## Co2Zr8N (space group No. 12), -1.2% strain applied along the [010] axis
SevenNet-0 (machine-learned potential) results
energy relative to the unstrained cell: 0.593 meV/atom
uniaxial stress, positive in tension: -0.841 GPa

## AlCu2BSe4 (space group No. 82)
HSE06 results
mean electron mass: 0.24 m_e

## wurtzite MnTe (space group P63mc)
PBEsol results
remark: not the ground state
volume: 31 Å³/atom
experimental value: MnTe (P63/mmc): volume = 25.25 Å³/atom (diffraction)

## WSbBi (space group No. 139), ε = +1.6% along [001], all other strain components zero
rev-vdW-DF2 results
density of states within about 0.2 eV of the Fermi level: 0.470 states/eV per atom
energy relative to the unstrained cell: 0.583 meV/atom
uniaxial stress, positive in tension: 0.778 GPa

## B2PAs (space group No. 122), +0.8% strain applied along the [001] axis
HSE06 results
theoretical band gap: 1.9 eV

## KAsZr2O6 (space group Amm2), at 6 GPa
TPSS results
hole mass (harmonic mean over directions): 1.830 m_e

## W2N3 (space group No. 194)
MS-PBEl results
density of states within about 0.2 eV of the Fermi level: 0.371 states/eV per atom

## ordered Ga0.25Al0.75P0.5Sb0.5 (space group No. 38), -2% strain applied along the [001] axis
optB88-vdW results
theoretical smallest direct gap: 0.586 eV

## In4TeS3 (space group C2/m), Cm order with 50% unlike pairs
PBEsol results
remark: doubtful: it relaxed to a cell whose proportions differ from the given one's by over 8%
mean electron mass: 0.30 m_e

## PbAgSBr (space group No. 129)
HSE06 results
theoretical band gap: 0.0 eV

## AgLa4Mg3 (space group No. 123)
PBEsol results
volume: 29 Å³/atom

## YAu3Si2 (space group P6/mmm)
PET-OMat-S (machine-learned potential) results
remark: without LO-TO splitting
top optical phonon: 281 cm-1

## AgCo3Rh (space group No. 160)
PBEsol results
density of states within about 0.2 eV of the Fermi level: 1.091 states/eV per atom
spin polarisation near the Fermi level: -50.02 %
largest spin moment on one atom: 1.792 μB

## tetragonal RhTi
rSCAN results
remark: doubtful: the average over energy may be far from the value at the Fermi level itself, and can even change the other way
density of states within about 0.2 eV of the Fermi level: 1.199 states/eV per atom

## Sc4InC2Pb (space group No. 187)
r2SCAN results
energy of formation: -0.8 eV/atom

## C5H8F4N2O (space group No. 15), at a pressure of 2 GPa
r2SCAN+D3(BJ) results
volume: 8 Å³/atom
experimental value: C5H8F4N2O (C2/c) at ambient pressure: volume = 9.04 Å³/atom (93 K, diffraction)

## ordered LaAs0.5Sb0.5 (space group No. 123)
HSE06 results
remark: doubtful: it includes the strain energy of another functional's geometry
energy relative to the R-3m order: 32.80 meV/atom

## CdFeHf2 (space group No. 123)
PET-OMat-S (machine-learned potential) results
energy of formation: -0.1 eV/atom

## Al3Cu7 (space group Cm)
r2SCAN results
energy of formation: -0.1 eV/atom

## AlCdAgTe3 (space group No. 8), biaxial ε_∥ = +0.8%, (001) plane
evGW@r2SCAN results
theoretical band gap: 1.6 eV

## AuBe5-type Ni5U, biaxial ε_∥ = +3%, (001) plane
r2SCAN results
remark: without LO-TO splitting
top optical phonon: 388 cm-1

## TaMnPd6 (space group P4/mmm), at 10 GPa
PET-OMat-S (machine-learned potential) results
volume: 15 Å³/atom

## Ni3PdTi2HfP4 (space group No. 6), +2% biaxial strain in (001), no Poisson relaxation
optB88-vdW results
density of states within about 0.4 eV of the Fermi level: 0.406 states/eV per atom

## ordered MoS0.5SeTe0.5 (space group No. 156), biaxial ε_∥ = +1%, (0001) plane
r2SCAN+rVV10 results
energy relative to the unstrained cell: 2.547 meV/atom
mean in-plane stress, positive in tension: 2.080 GPa

## Cu2GeTe3 (space group No. 9)
PET-OMAD-S (machine-learned potential) results
energy of formation: 0.0 eV/atom
experimental value: Cu2GeTe3 (phase not stated): formation enthalpy = -92 kJ/mol (298 K, EMF)

## IrNbPb2O6 (space group No. 225)
PBEsol results
remark: doubtful
mean electronic relative permittivity: 10.54
long-wavelength refractive index (mean over directions): 3.247

## Sn3Si6C (space group No. 44), biaxial ε_∥ = +0.5%, (001) plane
mBEEF results
remark: doubtful: the k-mesh, or the interpolation on it, may be too coarse
density of states within about 0.2 eV of the Fermi level: 0.134 states/eV per atom

## SeS (space group No. 1), biaxial ε_∥ = +3%, (001) plane
HSE06+D3 results
remark: doubtful: two programs disagree under rev-vdW-DF2
lattice constant a: 4.738 Å
lattice constant b: 4.794 Å

## ordered Cd0.6Zn0.4S0.6Te0.4 (space group No. 119)
Stillinger-Weber (force field) results
lowest optical phonon at the zone centre (negative if imaginary): 54.27 cm⁻¹

## PdPt2Si2 (space group No. 127)
r2SCAN results
density of states within about 0.2 eV of the Fermi level: 0.129 states/eV per atom

## NiBiF5 (space group C2/c), spins up-up-down-down
HSE06 results
largest spin moment on one atom: 1.793 μB
energy relative to the parallel start: -5.853 meV per Ni atom

## RuCo3NiAg3 (space group P1), P1 order with 47% unlike pairs
HSE06 results
remark: doubtful: it includes the strain energy of another functional's geometry
energy of formation: 0.2 eV/atom